MgHg5SeTe5 in P3m1 by DFT-HSE06 => computed smallest direct gap 0.195 eV
ZnIn2Se4 in R3m, biaxially strained by +3% in the (0001) plane by revPBE0 => computed smallest direct gap 1.329 eV; vs measured: unstrained ZnIn2Se4 (alloy, I-42m): smallest direct gap 1.82 eV
Zn4Si3GeO12 in P-1, at 7.5 gigapascals by DFT-r2SCAN => computed smallest direct gap 4.349 eV
C6H6GaIO2 in P-1 by HSE06+D3 => computed smallest direct gap 4.330 eV
SrPbGe2O6 in Fm-3m, under uniaxial strain of +0.75% in the [111] direction by rSCAN => computed smallest direct gap 0.703 eV
InGa4P2As3 in Imm2, under uniaxial strain of -3% in the [010] direction by DFT-r2SCAN => computed smallest direct gap 1.105 eV
C2I6Se in P2_1/m, at 3 gigapascals by B3LYP (remark: doubtful) => computed smallest direct gap 0.930 eV
rutile NiF2 by DFT-HSE06 => computed smallest direct gap 5.993 eV, largest spin moment on one atom 1.784 μB; vs measured: band gap 9.0 eV, ordered moment 2 μB (rutile, for Ni)
C2N4O4S3 in C2/c, biaxially strained by -3% in the (001) plane by r2SCAN+rVV10 => computed smallest direct gap 1.782 eV
LiNa2VSe4 in I-42m by N12-SX => computed smallest direct gap 1.786 eV
CsLiSe in Cmcm by PBEsol0 => computed smallest direct gap 3.348 eV
Ba2GaO3Br in P4/nmm, at 3 gigapascals by DFT-HSE06 => computed smallest direct gap 3.666 eV, hole mass (harmonic mean over directions) 2.023 m_e
RbK2Cu3P2 in R-3m, under uniaxial strain of +2.25% in the [11-20] direction by PBE0 => computed smallest direct gap 2.820 eV, energy relative to the unstrained cell 0.966 meV/atom, uniaxial stress, positive in tension 0.554 GPa
vacancy-ordered double perovskite Cs2PtBr6 by PBEsol+U => computed smallest direct gap 1.294 eV; vs measured: optical gap 1.88 eV (powder)
C18H8N4O2 in C2/m, at 1.5 gigapascals by DFT (LDA) => computed smallest direct gap 1.221 eV
C2H6Cl5SeTa in Cmc2_1, strained +1.12% in shear between [001] and [100] by HSE06+D3(BJ) (remark: doubtful: the cell may not be fully relaxed) => computed smallest direct gap 3.248 eV
In2Ga2SnO8 in C2/m by DFT-r2SCAN => computed smallest direct gap 2.196 eV
Ca3In4O9 in R32 by DFT-HSE06 => computed smallest direct gap 3.151 eV
TlAsH4 in C2 by WC => computed smallest direct gap 1.657 eV
AgYIn2I6 in R3, on the lattice of KYIn2I6 by DFT-HSE06 => computed smallest direct gap 3.370 eV, hole mass (harmonic mean over directions) 1.131 m_e
YSc2In2N5 in R3m by DFT-PBEsol => computed smallest direct gap 1.657 eV
V2Mn3CoGe2 in R3m, on the lattice of V2Mn3CoSn2 by DFT-HSE06 (remark: doubtful) => computed smallest direct gap 1.371 eV
Ga4Al3Sb3As4 in Imm2 by HSE12 => computed smallest direct gap 1.270 eV
CaBePH in P3m1 by r2SCAN+SOC => computed smallest direct gap 2.546 eV
Cu6TaVTe8 in P-4m2, biaxially strained by +1% in the (110) plane by DFT-HSE06 => computed smallest direct gap 1.637 eV, hole mass (harmonic mean over directions) 0.429 m_e, energy relative to the unstrained cell 0.598 meV/atom, mean in-plane stress, positive in tension 0.567 GPa
As2O3 in P6_3mc by DFT-PBEsol => computed smallest direct gap 2.083 eV; vs measured: As2O3 (monoclinic, P21/c): band gap 4.0 eV
Zn4O3Te in I-42m by SG4 (remark: doubtful: the gap is so narrow that the bands may be crossed or inverted) => computed smallest direct gap 0.217 eV
ZnPbHg4S2Se4 in Cm by DFT-PBEsol => computed smallest direct gap 0.668 eV
Ge6S3Se2Te in Cm, biaxially strained by +2.4% in the (001) plane by mTASK => computed smallest direct gap 0.551 eV
K3Ag3SbAs in R3m, at 6 GPa by DFT-HSE06 => computed smallest direct gap 1.460 eV, median energy of the optical transitions 3.636 eV
Cs3RbLi2BiAs in P3m1 by sX-LDA (remark: doubtful: the gap is so narrow that the bands may be crossed or inverted) => computed smallest direct gap 0.117 eV
BeCu2GeS4 in I-4, biaxially strained by -0.5% in the (001) plane by WC => computed smallest direct gap 1.174 eV